We ran PBE on gallium aluminum phosphide (Ga3Al2P5) (I-4m2) and found that its electron effective mass m* is 0.31 mₑ.
When Al4As3P (Cc) is calculated with PBE (remark: doubtful), the electron effective mass m* is 0.32 mₑ.
When GeO4Si (I4_1md) is calculated with optB88-vdW, the electron effective mass m* is 0.33 mₑ.
When Al3CdGaO8Zn (R3m) ((0001) plane strained biaxially by -1.5%) is calculated with PBEsol, the electron effective mass m* is 0.30 mₑ.
We ran PBEsol on CsRbI2 (P-3m1) and found that its electron effective mass m* is 0.33 mₑ.
When Pb3Sn2TiO9 (Pm) is calculated with PW91, the electron effective mass m* is 0.43 mₑ.
We ran PBE on Al4N3P (Pm) and found that its electron effective mass m* is 0.24 mₑ.
When SnMgSeTe (P3m1) is calculated with RPBE (remark: doubtful), the electron effective mass m* is 0.20 mₑ.
We ran PBEsol on calcium strontium titanium oxide (Ca2SrTi3O9) (Amm2) and found that its electron effective mass m* is 0.65 mₑ.
We ran PBEsol on lead hafnium titanium oxide (Pb2HfTiO6) (Pmm2) (remark: doubtful) and found that its electron effective mass m* is 1.04 mₑ.
When indium gallium nitride (InGaN2) (Pmn2_1) is calculated with PBE, the electron effective mass m* is 0.05 mₑ.
When lead titanium tin oxide (Pb3Ti2SnO9) (P4/mmm) is calculated with PBEsol, the electron effective mass m* is 0.69 mₑ.
When rubidium tin arsenide (Rb2SnAs2) (Ibam) (lattice fixed to that of Cs2SnAs2) is calculated with PBEsol, the electron effective mass m* is 0.15 mₑ.
We ran revPBE+D3(BJ) on anti-Ruddlesden-Popper OP2Sr4 (+4.5% equibiaxial strain in (001), other strain components zero) and found that its electron effective mass m* is 0.34 mₑ.
When rubidium bismuth arsenide (Rb6BiAs) (P4/mmm) (under 4.5 GPa) is calculated with r²SCAN+D4+SOC, the electron effective mass m* is 0.16 mₑ.
We ran r²SCAN+D3(BJ) on SiSe2 (silicon diselenide) (Ibam) (-3.6% [001] uniaxial strain, lateral dimensions fixed) and found that its electron effective mass m* is 0.66 mₑ.
When nantokite (copper(I) chloride) is calculated with PBEsol+D3(BJ), the electron effective mass m* is 0.21 mₑ. When it is measured, the electron mass is 0.5 m_e (quoted handbook value).
When AlPO4 (aluminum phosphate) (I-4) ((001) plane strained biaxially by -2.25%) is calculated with PBEsol, the electron effective mass m* is 0.55 mₑ.
When magnesium zinc oxide (Mg2Zn3O5) (R3m) (-3% [0001] uniaxial strain, lateral dimensions fixed) is calculated with vdW-DF-cx, the electron effective mass m* is 0.23 mₑ.
We ran GLLB-SC on lithium beryllium arsenide (LiBeAs) (P4/nmm) ([100] axis strained uniaxially by +2%) and found that its electron effective mass m* is 0.34 mₑ.
We ran vdW-DF-cx on magnesium cadmium zinc oxide (MgCdZn2O4) (Amm2) ([010] axis strained uniaxially by +1.6%) and found that its electron effective mass m* is 0.18 mₑ.
When SnGe3S2Se2 (Pm) (+2.4% uniaxial strain along [010], other dimensions held) is calculated with rev-vdW-DF2 (remark: doubtful), the electron effective mass m* is 0.30 mₑ.
When YSc2In2N5 (R3m) is calculated with LDA, the electron effective mass m* is 0.34 mₑ.
When MoS7SeW3 (P3m1) ([1-100] axis strained uniaxially by -0.5%) is calculated with PBE+D3(BJ) (remark: doubtful), the electron effective mass m* is 0.58 mₑ.